[PBE+D3] thortveitite-type Cd2As2O7(110) slab, 10.9 Å film: ionization potential (IP) = 7.30 eV
[GGA-PBE] Hg3Cd3S3Te2Se [No. 157]: crystallographic density Dx = 6.269 g/cm3, mean nearest-neighbour distance = 2.648 angstrom, cell length a = 7.614 angstrom, unit-cell parameter c = 7.224 angstrom, mean nearest-neighbour (NN) distance of selenium for a coordination number of 4 = 2.687 angstrom, mean nearest-neighbour (NN) distance of tellurium for a coordination number of 4 = 2.829 angstrom
[DFT-LDA] MoWS4 [No. 8], atomically thin sheet, 1 layer: ionization potential (IP) = 6.02 eV
[GGA-PBE] tetragonal zircon VBiO4: cell volume per atom = 14.8 Å^3/atom [expt.: volume = 14.63 Å³/atom (diffraction)]
[GGA-PBE] TiCuAl4 [Cmmm]: DOS within ~0.4 eV of EF = 0.459 states/eV per atom
[DFT-LDA] MoNbS4 [No. 12], atomically thin sheet, 2 layers: work function Φ = 6.29 eV
[PET-MAD-S 1.6 (machine-learned potential)] rock-salt TiN [Fm-3m], (001) surface, 12.7 Å film: γ_surf = 1.31 J/m²
[PBE+D3(BJ)] GaIn5Se6 [No. 8], atomically thin sheet, 1 layer (remark: doubtful): electron affinity χ = 4.39 eV
[GGA-PBE] In4P3As [No. 24]: formation energy from the elements = -0.24 eV/atom
[HSEsol] GaAlAg2O4 [No. 10]: calculated band gap = 2.43 eV
[revPBE] PdCoSi2(001) slab [No. 4], 4.6 Å film: DOS within ~0.2 eV of EF = 0.522 states/eV per atom
[rev-vdW-DF2] Al2Y2GeSi [No. 12]: DOS within ~0.4 eV of EF = 0.316 states/eV per atom
[GGA-PBE] GaB3P4 [No. 215]: hole effective mass mh* harmonically averaged over directions = 0.249 m_0, GH = 109.9 GPa, Hill Young's modulus EH = 257.5 GPa, highest Γ-point phonon frequency of the simulation cell = 697.8 cm-1, E_mix (ref. GaP and BP, both F-43m) = 222.9 meV/atom, isotropic Poisson ratio (VRH) = 0.172
[GFN1-xTB (tight binding)] SnCSi6 [No. 160], Bi-for-Sn substitution, 1 in 4: DOS within ~0.4 eV of EF = 0.295 states/eV per atom
[r2SCAN+rVV10] TiOCl [Pmmn], sheet, 1 layer: DOS within ~0.2 eV of EF = 0.503 states/eV per atom
[HSE] Zn2Mg2SeTe3 [No. 6], Sb-for-Te substitution (site 3 of 3), under +2% of biaxial strain in the (001) plane ({0001} on the underlying hexagonal axes), 1 in 12: calculated HOMO-LUMO gap = 0.000 eV
[GGA-PBE] Al5Mo [No. 167], neutral Al vacancy (next to 10 Al and 2 Mo), 48-atom cell: mean radial displacement of the defect's first coordination shell (positive outward) = -0.076 angstrom, largest displacement of a host atom = 0.231 angstrom
[GGA-PBE] Nb3Ta2N5 [No. 5]: minimum atomic pair distance r_min = 2.224 angstrom
[PET-OMAD-S (machine-learned potential)] Ga2In3P2As3 [No. 160]: formation energy from the elements = -0.23 eV/atom
[GGA-PBE] Ti6AgAu [Fm-3m], neutral Ag vacancy, 32-atom cell, from the pure elements: energy of formation = 2.33 eV
[GGA-PBEsol] NiPtGe2 [No. 11]: DOS within ~0.2 eV of EF = 0.351 states/eV per atom
[GGA-PBEsol] NbN, (11-20)-cut slab, about 7 Å thick, with Mo for the outermost Nb: mean nearest-neighbour distance = 2.114 angstrom, thickness t measured between outermost atomic centres = 5.554 angstrom, shortest interatomic distance between a substituted site and the remainder of the film = 2.013 angstrom
[GGA-PBEsol] Ti3Zr(0001) slab [No. 194], 4.7 Å film: DOS within ~0.2 eV of EF = 1.612 states/eV per atom
[GGA-PBE] Al2Ti(001) slab [No. 63], 3.8 Å film: DOS within ~0.2 eV of EF = 1.287 states/eV per atom
[GGA-PBEsol] GaInPSb [No. 160]: formation energy from the elements = -0.05 eV/atom
[vdW-DF-cx] IrTe2 [Pa-3], (001) surface, 13.1 Å film: work function Φ = 4.62 eV [expt.: IrTe2 (P-3m1): work function = 5.3 eV (single crystal, (001) face, 298 K, photoemission secondary-electron edge)]
[GGA-PBE] alpha-NaS (remark: doubtful: it includes the strain energy of another functional's geometry): formation energy from the elements = -0.83 eV/atom [expt.: formation enthalpy = -397 kJ/mol for Na2S2, or -1.029 eV/atom (298 K)]
[BLYP+D3] stannite SnZnCu2S4: calculated widest DOS gap near the Fermi level EF = 0.463 eV, calculated HOMO-LUMO gap = 0.226 eV
[r²SCAN] rock-salt MgSe [Fm-3m], neutral Cu interstitial, 54-atom cell: calculated widest DOS gap near the Fermi level EF = 2.342 eV, calculated HOMO-LUMO gap = 0.000 eV [expt.: undoped MgSe (zinc blende, F-43m): band gap = 4.05 eV (300 K)]
[HSE] GeBi2Te4, sheet, under +1% of biaxial strain in its plane: calculated widest DOS gap near the Fermi level EF = 1.273 eV, calculated HOMO-LUMO gap = 1.273 eV
[PBEsol+SOC] fcc Ir [Fm-3m], (110) surface, 16.3 Å film (remark: doubtful: it includes the strain energy of another functional's geometry): γ_surf = 3.15 J/m²
[PBEsol+D3(BJ)] Al6Te2SSe3, sheet (remark: doubtful): electron affinity χ = 3.41 eV